With PBEsol, we obtain for monoclinic ordered Sn0.5GeSi1.5N4 in Pm a lattice constant a of 7.853 Å, a lattice constant b of 3.044 Å and a lattice constant c of 8.007 Å. With PBEsol, we obtain for rhombohedral ordered AlP0.5As0.5 in R3m a lowest optical phonon at the zone centre (negative if imaginary) of 85.15 cm⁻¹, a mean electronic relative permittivity of 8.897, a long-wavelength refractive index (mean over directions) of 2.983 and a birefringence (extraordinary less ordinary index) of 0.000. With r2SCAN+D3(BJ), we obtain for the Ti_Zr defect in trigonal SnZrS4 in P-3m1 (1 in 4) a substitution energy of 1.12 eV. With PBEsol, we obtain for trigonal ordered Ge0.5Si0.5C in P3m1 a lattice constant a of 3.147 Å, a lattice constant c of 5.179 Å, a density of 4.665 g/cm³, a mean distance to the nearest neighbour of 1.909 Å and a mean distance from Ge to its 4 nearest neighbours of 1.957 Å. With PBEsol, we obtain for As substituting for Se in PdSe2 in Pa-3 (1 in 16) a density of states within about 0.4 eV of the Fermi level of 0.550 states/eV per atom. With HSEsol, we obtain for the (110) surface plane of NaCl-type BaTe (4.9 Å film) an electron affinity of 1.90 eV. As measured, BaTe (cubic, Fm-3m) has an electron affinity of 1.43 eV (298 K). Calculations on the (0001) surface plane of hexagonal Ga3Y in P6_3/mmc (9.0 Å film) with PBEsol yield a mean distance to the nearest neighbour of 2.799 Å, a distance between the film's outermost nuclei of 6.782 Å and a shortest distance between two atoms of 2.725 Å. With PBEsol, we obtain for the Ga_Ge defect (site 2 of 2) in a sheet of GeAsSe (1 in 8) (remark: doubtful) a net spin moment of the cell of 0.997 μB. With PBE+D3(BJ), we obtain for a sheet of α-PtO2 in P-3m1 (2 layers) a theoretical band gap of 1.52 eV. In the lab, PtO2 (P-3m1) shows a band gap of 1.3 eV (film, optical). With SCAN, we obtain for the (111) surface plane of vacancy-ordered double perovskite Cs2TeI6 (6.7 Å film) an ionization potential of 6.04 eV. With WC, we obtain for the Au_Mn defect in orthorhombic MnRb2F4 in Fmmm (1 in 4) a theoretical widest gap near the Fermi level of 1.028 eV and a theoretical gap between filled and empty levels of 0.000 eV. With PBE, we obtain for the (100) surface plane of C11b WSi2 (4.8 Å film) a work function of 4.98 eV. As measured, WSi2 (I4/mmm) has a work function of 4.7 eV (approximate mid-value of reported values).